Calculated properties

Q: What does DFT-HSE06 give for Ag6SnSO8 (I41/amd) (+1% biaxial strain parallel to (110))?
A: The theoretical smallest valence-to-conduction band gap at the same k-point is 0.556 eV.

Task: estimate the DFT-PBEsol result for CuBiO2 (P21/m).
Answer: theoretical smallest valence-to-conduction band gap at the same k-point 1.181 eV

Q: What does DFT-HSE06 give for CuInSnTeSe3 (P1) (+2.4% uniaxial strain along [010])?
A: The theoretical smallest valence-to-conduction band gap at the same k-point is 1.263 eV, the E_strain is 1.334 meV per atom and the uniaxial stress σ (positive in tension) is 0.669 GPa.

Q: What does DFT-PBEsol give for ordered Mg0.5Cd0.5S0.875Se0.125 (P3m1) (cell parameters taken from Mg4Zn4S7Se)?
A: The theoretical smallest valence-to-conduction band gap at the same k-point is 1.972 eV.

Task: estimate the GW (G0W0 from PBEsol) result for C2N2S3 (Pnma) (2 GPa).
Answer: theoretical smallest valence-to-conduction band gap at the same k-point 4.565 eV

Task: estimate the DFT-PBEsol result for GaSbAl4N2P4 (Cm).
Answer: theoretical smallest valence-to-conduction band gap at the same k-point 0.931 eV

Q: What does DFT (LDA) give for Sc3InSe3S3 (R3)?
A: The theoretical smallest valence-to-conduction band gap at the same k-point is 1.503 eV.

Q: What does BEEF-vdW give for Y2TaN3O (Immm)?
A: The theoretical smallest valence-to-conduction band gap at the same k-point is 0.361 eV.

Q: What does DFT-HSE06 give for Na3LiB4C4 (P-6m2)?
A: The theoretical smallest valence-to-conduction band gap at the same k-point is 1.738 eV.

Task: estimate the GW (G0W0 from HSE06) result for La4Y3AlO12 (P-1) (-2.4% biaxial strain parallel to (100)).
Answer: theoretical smallest valence-to-conduction band gap at the same k-point 6.887 eV

Task: estimate the DFT-HSE06 result for Y3AlO6 (R-3) (at 9 GPa).
Answer: theoretical smallest valence-to-conduction band gap at the same k-point 6.401 eV

Task: estimate the DFT-HSE06 result for lithium rhenate(VII) (I41cd).
Answer: theoretical smallest valence-to-conduction band gap at the same k-point 6.008 eV, VRH shear modulus G 12.13 GPa, VRH Young's modulus 31.51 GPa, c11 40.07 GPa, c12 12.94 GPa and c13 22.70 GPa

Q: What does GW (G0W0 from r²SCAN) give for δ-vanadium oxyphosphate?
A: The theoretical smallest valence-to-conduction band gap at the same k-point is 3.982 eV.

Q: What does HSEsol give for CIF3 (Cmc21) (+1.5% biaxial strain in the (010) plane, other dimensions held)?
A: The theoretical smallest valence-to-conduction band gap at the same k-point is 4.741 eV.

Task: estimate the DFT-r2SCAN result for CsIn4I5 (R-3m).
Answer: theoretical smallest valence-to-conduction band gap at the same k-point 1.839 eV

Task: estimate the B3LYP result for Mg2Ta2O7 (C2/m) (cell parameters taken from Mg2V2O7).
Answer: theoretical smallest valence-to-conduction band gap at the same k-point 5.348 eV

Q: What does r²SCANh give for C12H14N4O2 (P21/c)?
A: The theoretical smallest valence-to-conduction band gap at the same k-point is 4.133 eV.

Q: What does DFT-HSE06 give for ordered Ga0.75Al0.25P0.25As0.75 (Pmm2) (-1.5% axial strain in the [100] direction)?
A: The theoretical smallest valence-to-conduction band gap at the same k-point is 1.846 eV, the E_strain is 2.110 meV per atom and the uniaxial stress σ (positive in tension) is -1.966 GPa.

Q: What does DFT-PBEsol give for calcium sulphide (P63/mmc)?
A: The theoretical smallest valence-to-conduction band gap at the same k-point is 2.988 eV.
In the lab, CaS (NaCl type, Fm-3m) shows a smallest direct gap of 5.34 eV (single crystal, 2 K, direct gap at X point).

Q: What does DFT-HSE06 give for trirutile lithium hexafluorotitanate?
A: The theoretical smallest valence-to-conduction band gap at the same k-point is 6.768 eV.

Q: What does DFT-HSE06 give for Pb3CdS2Se2 (R-3m)?
A: The theoretical smallest valence-to-conduction band gap at the same k-point is 1.110 eV.

Task: estimate the DFT (LDA) result for ordered Hg0.25Zn0.75Se (P-4m2).
Answer: theoretical smallest valence-to-conduction band gap at the same k-point 0.316 eV

Q: What does evGW0@r²SCAN give for AGS (R-3m) (applied [11-20]–[1-100] shear of +1.5%)?
A: The theoretical smallest valence-to-conduction band gap at the same k-point is 2.523 eV.
In the lab, unstrained AgGaS2 (I-42d) shows a band gap of 2.58 eV.

Task: estimate the HSE03+SOC result for ordered In0.8Al0.1Ga0.1P0.6Sb0.4 (C2) (applied [100]–[010] shear of +3%).
Answer: theoretical smallest valence-to-conduction band gap at the same k-point 0.344 eV